[r²SCAN] FePdNi2B2 [Fmm2] (remark: not the ground state): atomic volume = 9.6 Å³/atom
[GGA-PBEsol] MgZn2WN4 [I-42m]: atomic volume = 12.3 Å³/atom
[r2SCAN-L] Al2PAs [R-3m, no. 166]: atomic volume = 17.1 Å³/atom
[rVV10] SnCl3Br [Pmn21]: atomic volume = 31.6 Å³/atom
[GGA-PBEsol] AgAlS2 [R-3m, no. 166], under uniaxial strain of -2.4% in the [1-100] direction: atomic volume = 19.0 Å³/atom [lab value: unstrained AgAlS2 (P3m1): volume 18.14 Å³/atom (diffraction)]
[LDA] SrMgIn2 [Fm-3m, no. 225]: atomic volume = 25.6 Å³/atom
[r2SCAN+SOC] NbAg2Au2 [Cm, no. 8]: atomic volume = 17.2 Å³/atom
[GGA-PBEsol] MgCu2GeSe4 [I-42m], +3% uniaxial strain along [001]: atomic volume = 22.4 Å³/atom
[PET-OMAD-S (machine-learned potential)] GaS2 [P1, no. 1]: atomic volume = 21.7 Å³/atom
[PET-OMAD-S (machine-learned potential)] InGa2P2As [Cm]: atomic volume = 22.6 Å³/atom
[GGA-PBEsol] Bi2O2Te [I4/mmm, no. 139], under uniaxial strain of +3% in the [001] direction: atomic volume = 20.2 Å³/atom
[r²SCAN] Ga2AlN2P [Imm2, no. 44], under biaxial strain of +0.8% in the (001) plane: atomic volume = 13.8 Å³/atom
[TM] delta′-Ti2N [I41/amd]: atomic volume = 12.6 Å³/atom [lab value: volume 12.58 Å³/atom (diffraction)]
[PET-OMat-S (machine-learned potential)] 4H-Ge, under uniaxial strain of -0.8% in the [11-20] direction: atomic volume = 23.8 Å³/atom [lab value: unstrained Ge (Fd-3m): volume 22.63 Å³/atom (298 K, diffraction)]
[WC] Ti2MoGa [P4/mmm, no. 123]: atomic volume = 15.5 Å³/atom
[r²SCAN] Sc2InGaN4 [P2/m, no. 10]: atomic volume = 11.3 Å³/atom
[GGA-PBEsol] BaZnGa [C2/m, no. 12]: atomic volume = 24.4 Å³/atom
[HSE06] PbSn2ZnSe3S [Cm, no. 8]: atomic volume = 28.2 Å³/atom
[rVV10] Ca2ScSe3 [Immm, no. 71]: atomic volume = 24.2 Å³/atom
[optB88-vdW] Ga3SeS [P2/m, no. 10]: atomic volume = 21.2 Å³/atom
[MACE-MPA-0 (machine-learned potential)] HfTi3Mo2Pt2 [I4mm]: atomic volume = 16.4 Å³/atom
[PET-OMat-S+D3(BJ) (machine-learned potential)] ZrTeSe4 [C2/m, no. 12]: atomic volume = 25.9 Å³/atom
[r²SCAN] L12 FePd3: atomic volume = 14.4 Å³/atom
[HSE06] HfZrGa [P6_3/mmc, no. 194]: atomic volume = 19.7 Å³/atom